Calculated properties

Experimentally, CaC2 (P-1) has a volume of 16.32 Å³/atom (diffraction). Within r2SCAN-L, CaC2 [I4/mmm] is found to have a cell volume per atom of 16 A^3/atom.
Experiment gives BaGa4Se7 (Pc) a volume of 26.01 Å³/atom (93 K, diffraction). Within optB86b-vdW, BaGa4Se7 [Pc] is found to have a cell volume per atom of 26 A^3/atom.
Within revTPSS, BaCuTeF [P4/nmm] is found to have a cell volume per atom of 22 A^3/atom.
Measurements on FePt (P4/mmm) find a volume of 13.70 Å³/atom (diffraction). L10 FePt [P4/mmm] was studied in r²SCAN, where its cell volume per atom equals 14 A^3/atom.
When Ca2Ge (P63mc) is measured, the volume is 31.39 Å³/atom (diffraction). Ca2Ge [Pnma] was studied in optB88-vdW, where its cell volume per atom equals 27 A^3/atom.
Experimentally, CsH (Fm-3m) has a volume of 32.40 Å³/atom (diffraction). rock-salt CsH was studied in vdW-DF3-opt2, where its cell volume per atom equals 31 A^3/atom.
Experimentally, ThSi2 (P6/mmm) has a volume of 19.35 Å³/atom (diffraction). ThSi2 [P6/mmm] was studied in revTPSS, where its cell volume per atom equals 20 A^3/atom.
Measurements on MoO2 (P21/c) find a volume of 10.96 Å³/atom (diffraction). monoclinic MoO2 [P21/c] was studied in HSE, where its cell volume per atom equals 11 A^3/atom.
Experimentally, YPO4 (I41/amd) has a volume of 11.87 Å³/atom (diffraction). xenotime YPO4 was studied in optB86b-vdW, where its cell volume per atom equals 12 A^3/atom.
In the lab, GdScS3 (Pnma) shows a volume of 21.24 Å³/atom (diffraction). GdScS3 [Pnma] was studied in r²SCAN, where its cell volume per atom equals 22 A^3/atom.
As measured, TiPt (Pm-3m) has a volume of 16.26 Å³/atom (diffraction). B19 TiPt [Pmma] was studied in GGA-PBE, where its cell volume per atom equals 16 A^3/atom.
In experiments on Li2ZrF6 (P-31m), the volume is 11.12 Å³/atom (diffraction). Li2ZrF6 [P-31m] was studied in PBE+D3, where its cell volume per atom equals 11 A^3/atom.
Within r2SCAN+D4, MnBr2 [P-3m1] is found to have a cell volume per atom of 27 A^3/atom.
Experimentally, Cu4O3 (I41/amd) has a volume of 12.09 Å³/atom (diffraction). paramelaconite (Cu4O3) was studied in r2SCAN0, where its cell volume per atom equals 12 A^3/atom.
Experiment gives Fe3Si (Fm-3m) a volume of 11.34 Å³/atom (diffraction). Within r²SCAN, gupeiite (Fe3Si) is found to have a cell volume per atom of 11 A^3/atom.
When YMnO3 (P63cm) is measured, the volume is 12.49 Å³/atom (diffraction). Within optB86b-vdW, YMnO3 [P63cm] is found to have a cell volume per atom of 12 A^3/atom.
Experiment gives ErBiW2O9 (Pnma) a volume of 13.79 Å³/atom (293 K, diffraction). ErBiW2O9 [Pnma] was studied in AM05, where its cell volume per atom equals 14 A^3/atom.
In experiments on Sc2Co (I4/mcm), the volume is 19.04 Å³/atom (diffraction). Sc2Co [I4/mcm] was studied in PET-OMat (a learned potential that was trained on PBE), at its own relaxed structure and not DFT's, where its cell volume per atom equals 19 A^3/atom.
In the lab, CsSnI3 (Pnma) shows a volume of 43.59 Å³/atom (300 K, diffraction). Within optB88-vdW, CsSnI3 [Pnma] (remark: it relaxed far from the starting structure) is found to have a cell volume per atom of 46 A^3/atom.
As measured, SeCl4 (C2/c) has a volume of 27.18 Å³/atom (diffraction). SeCl4 [C2/c] was studied in r2SCAN+D3, where its cell volume per atom equals 27 A^3/atom.
Within r2SCAN+rVV10, Rh2Si [Pnma] is found to have a cell volume per atom of 13 A^3/atom.
full-Heusler Co2MnGe was studied in vdW-DF3-opt2, where its cell volume per atom equals 12 A^3/atom.
Within GGA-PBEsol, Ru2TiGe [Fm-3m] is found to have a cell volume per atom of 14 A^3/atom.
Experimentally, UO (Fm-3m) has a volume of 14.89 Å³/atom (diffraction). Within HSE, rock-salt UO is found to have a cell volume per atom of 15 A^3/atom.
Measurements on MnIrSn (F-43m) find a volume of 19.69 Å³/atom (diffraction). half-Heusler MnIrSn was studied in GGA-PBEsol, where its cell volume per atom equals 19 A^3/atom.
Measurements on Ba2YGaTe5 (Cmc21) find a volume of 34.73 Å³/atom (153 K, diffraction). Within revPBE+D3, Ba2YGaTe5 [Cmc21] is found to have a cell volume per atom of 34 A^3/atom.
As measured, CaMoO4 (I41/a) has a volume of 12.98 Å³/atom (diffraction). Within revTPSS, scheelite-type CaMoO4 is found to have a cell volume per atom of 13 A^3/atom.
When CsAuI3 (I4/mmm) is measured, the volume is 41.49 Å³/atom (297 K, diffraction). mixed-valence perovskite CsAuI3 was studied in r2SCAN0, where its cell volume per atom equals 43 A^3/atom.
Measurements on GdPd3 (Pm-3m) find a volume of 16.98 Å³/atom (diffraction). GdPd3 [Pm-3m] was studied in r2SCAN0, where its cell volume per atom equals 17 A^3/atom.
Experiment gives Li2S (Fm-3m) a volume of 15.62 Å³/atom (diffraction). antifluorite Li2S [Fm-3m] was studied in PET-OMATPES (a learned potential that was trained on r2SCAN), at its own relaxed structure and not DFT's, where its cell volume per atom equals 15 A^3/atom.
Experimentally, Cs2AgBiCl6 (Fm-3m) has a volume of 31.43 Å³/atom (293 K, diffraction). Cs2AgBiCl6 double perovskite was studied in GGA-PBE, where its cell volume per atom equals 33 A^3/atom.
Experimentally, ZnTe (F-43m) has a volume of 28.22 Å³/atom (diffraction). ZnTe was studied in OFR2, where its cell volume per atom equals 28 A^3/atom.